First-principles data

r²SCAN+rVV10 predicts that HgCN2 (P21/c) (-1% biaxial strain in the (001) plane) has a lattice constant a of 5.415 Å, a length of lattice vector b of 6.962 Å, a c lattice constant of 6.726 Å, a volumetric mass density of 6.673 g/cc, an average nearest-neighbor distance ⟨dNN⟩ of 1.443 Å and a minimum distance from Hg to its nearest neighbors of 2.108 Å. In the lab, HgCN2 (P21/c) shows a = 5.552 Å (diffraction by Liu et al., on the paper's own axes).
HSE06+D3 predicts that C4H5NO4S (P-1, no. 2) ((001)-plane biaxial strain: +1.5%) has a computed min. direct gap of 5.027 eV.
HSE06 gives ScPtCu2 (P4/mmm, no. 123) a lowest zone-center optical phonon frequency (negative if imaginary) of 106.4 1/cm.
HSE06 predicts that Ba4Mg3Li (P4/mmm, no. 123) has a formation enthalpy of -0.05 eV per atom.
PET-MAD-S 1.6 (machine-learned potential) predicts that B6P3AsSb2 (P3m1) has a lowest zone-center optical phonon frequency (negative if imaginary) of 70.70 1/cm.
r2SCAN gives Ni2CoSn (F-43m, no. 216) a net spin moment of 0.52 μB per atom.
r²SCAN-L gives 1T-palladium diselenide (starting from the octahedral 1T polytype) a DOS near EF (about ±0.2 eV) of 0.404 states/eV per atom and a Fermi velocity averaged over the Fermi surface of 5.155 10⁵ m/s.
PET-OMAD-S+D3(BJ) (machine-learned potential) gives 3R-MoS2 (R3m) (+1.5% shear strain between [1-100] and [0001]) a strain-induced change in total energy of 0.336 meV atom⁻¹ and a shearing stress (τ) of 0.469 GPa.